Within rSCAN, Cs4HfPbCl12 (#166) is found to have a calculated band gap of 2.03 eV.
Au2AgCu (#225) (in the Pt2AgCu lattice) was studied in PBE, where its calculated band gap equals 0.00 eV.
AgSn (#221) was studied in LDA, where its calculated band gap equals 0.00 eV.
Within PBEsol, ordered Ga1.5Al0.5O3 (#146) is found to have a calculated band gap of 3.32 eV. Experiment gives Ga1.5Al0.5O3 (alloy, monoclinic beta, C2/m) a band gap of 5.15 eV (film, XPS energy loss onset).
Within LDA, M'-yttrium tantalate (#13) (under biaxial strain of -1.5% in the (100) plane) is found to have a calculated band gap of 3.90 eV. In experiments on unstrained YTaO4 (P2/c), the band gap is 5.1 eV (powder, absorption edge and luminescence excitation).
Within HSE06, aluminum monosulfide (#186) is found to have a calculated band gap of 2.16 eV.
Within HSE06@PBE, Pb2LaNbO6 (#225) is found to have a calculated band gap of 2.85 eV.
Within WC, TaPt3Se8 (#10) (under biaxial strain of +3.6% in the (100) plane) is found to have a calculated band gap of 0.00 eV.
Within PBE, YHfCoNi (Pmc21) is found to have a calculated band gap of 0.00 eV.
Within HSE06@PBE, K2NaCl3 (#139) (under biaxial strain of -1% in the (001) plane) is found to have a calculated band gap of 6.20 eV.
Within GW (G₀W₀@PBE), ordered CdS0.5Se0.5 (#115) ([100], [001] shear strain component = +3.6%) is found to have a calculated band gap of 1.51 eV.
Within HSEsol, Y3Sc2Al3N8 (#8) is found to have a calculated band gap of 2.31 eV.
Within PBEsol0, wurtzite indium arsenide is found to have a calculated band gap of 0.98 eV. Experimentally, InAs (wurtzite, P63mc) has a band gap of 0.44 eV (nanostructure, 300 K, polarized photocurrent spectroscopy).
Within HSE06@PBE, CdZn2O3 (#119) (under biaxial strain of -0.75% in the (001) plane) is found to have a calculated band gap of 1.72 eV.
Within r2SCAN, TaNbO5 (Pm) (+2% uniaxial strain along [001]) is found to have a calculated band gap of 2.57 eV.
Y3Sc2GaN6 (P3m1) was studied in HSE06, where its calculated band gap equals 1.23 eV.
Ba2TiSnO6 (#99) (+3% uniaxial deformation along [110]) was studied in PBE, where its calculated band gap equals 2.22 eV.
Cd2HgTe3 (#156) ([1-100], [11-20] shear strain component = +2.25%) was studied in PBE0, where its calculated band gap equals 1.34 eV.
Within AM05, zinc-blende Si0.5Sn0.5 is found to have a calculated band gap of 0.40 eV.
A two-dimensional crystal of MoW3Se6Te2 (in-plane uniaxial ε = +2%, ⊥ shortest lattice translation, other dimensions kept constant) was studied in HSE06@PBE, where its calculated band gap equals 1.80 eV.
A two-dimensional crystal of Mo3S4Te2 (uniaxial ε = -0.8% along the shortest lattice translation) was studied in PBEsol, where its calculated band gap equals 1.48 eV.
Within HSEsol, In2VPO8 (Amm2) is found to have a calculated band gap of 4.50 eV.
B1 cesium fluoride (P = 4 GPa) was studied in GW (G₀W₀@PBE), where its calculated band gap equals 8.30 eV. As measured, CsF (NaCl structure, Fm-3m) at ambient pressure has a band gap of 9.8 eV.
Within HSE06@PBE, alpha-quartz SiO2 (P3121) (-2% biaxial strain in the (0001) plane) is found to have a calculated band gap of 7.63 eV. Experimentally, unstrained SiO2 (quartz, P3121) has a band gap of 9.0 eV (approximate).
wurtzite AlN (P63mc) (-0.75% biaxial strain in the (0001) plane) was studied in GW (G₀W₀@PBE), where its calculated band gap equals 5.67 eV. In the lab, unstrained AlN (wurtzite, P63mc) shows a band gap of 6.02 eV (298 K).
cubic perovskite barium titanate (under biaxial strain of +1.5% in the (110) plane) was studied in HSE06, where its calculated band gap equals 2.90 eV. In experiments on unstrained BaTiO3 (Pm-3m), the band gap is 3.41 eV (thermal gap from high-temperature equilibrium conductivity (above 600 C), conductivity minimum vs PO2).
Within GLLB-SC, ordered Si1.25Ge1.75P4 (#1) is found to have a calculated band gap of 0.77 eV.
Within HSE06, chromium disulfide (#122) is found to have a calculated band gap of 0.00 eV.
GaAlN2 (P3m1) (+1.5% biaxial strain in the (0001) plane) was studied in GLLB-SC, where its calculated band gap equals 4.27 eV.
Within LDA, ordered In0.5Ga0.5Se (#164) (under biaxial strain of +2.4% in the (0001) plane) is found to have a calculated band gap of 0.00 eV.
Within HSEsol, Pb3HfTi2O9 (#25) is found to have a calculated band gap of 3.33 eV.
Within PBEsol, Hf3VWC5 (#160) (in the Ti3VWC5 lattice) is found to have a calculated band gap of 0.00 eV.